crystal	symmetry	system	method	V/N [A^3/atom]	experiment
HfTiSe6	Pm	-	r²SCAN+rVV10	23	-
TiGaGe	I41/amd	no spin	r2SCAN	16	-
AgAuP<sub>3</sub>	C2/m	-	r2SCAN	20	-
Ti3Nb2Ni9In5	C2	-	r2SCAN	15	-
YNb4Fe6Be2	P6/mmm	-	r2SCAN	14	-
Y<sub>3</sub>Pd<sub>2</sub>	C2/m	-	r2SCAN	25	-
Na<sub>3</sub>Li<sub>3</sub>Hg<sub>2</sub>	Pn-3m	-	r2SCAN	22	-
ZnSO<sub>4</sub> (anhydrous zinc sulfate)	P-1	-	r2SCAN	21	ZnSO4 (Pnma): volume 11.48 Å³/atom (diffraction)
CsPdI3	Pm-3m	-	r²SCAN+rVV10	35	-
Cs<sub>5</sub>Mn<sub>6</sub>Sb<sub>4</sub>As<sub>2</sub>	I4/mmm	-	PBE	37	-
RbPaO3	Pm-3m	-	r2SCAN	17	-
Sc<sub>2</sub>GaN<sub>3</sub>	Cmc2<sub>1</sub>	-	r2SCAN	13	-
Li<sub>2</sub>SnS<sub>3</sub>	C2/m	-	PBE	19	Li2SnS3 (C2/c): volume 18.06 Å³/atom (296 K, diffraction)
LuAgF4	Pnma	-	HSE06	13	-
Sr<sub>4</sub>Be<sub>3</sub>Si<sub>5</sub>	P-6m2	no spin	r2SCAN	22	-
Y<sub>3</sub>GaO<sub>6</sub>	Cmc2<sub>1</sub>	-	r2SCAN	13	-
LiCl	P63mc	-	r²SCAN+rVV10	20	LiCl (Fm-3m): volume 17.00 Å³/atom (diffraction)
Ba<sub>2</sub>FeP<sub>2</sub>F	P-4m2	-	r2SCAN	25	-
PdSi2O6	C2/m	-	r²SCAN+rVV10	12	-
KNaCl2	I41/amd	-	r²SCAN+rVV10	26	-
AgGaO2	Pna21	-	PBE	14	volume 13.59 Å³/atom (293 K, diffraction)
K4CuF6	I4/mmm	-	r2SCAN	17	-
Ba<sub>2</sub>Al<sub>2</sub>ZrO<sub>7</sub>	C2/c	-	r2SCAN	14	-
Cs2CuNbSe4	Fddd	-	r²SCAN+rVV10	33	volume 33.39 Å³/atom (293 K, diffraction)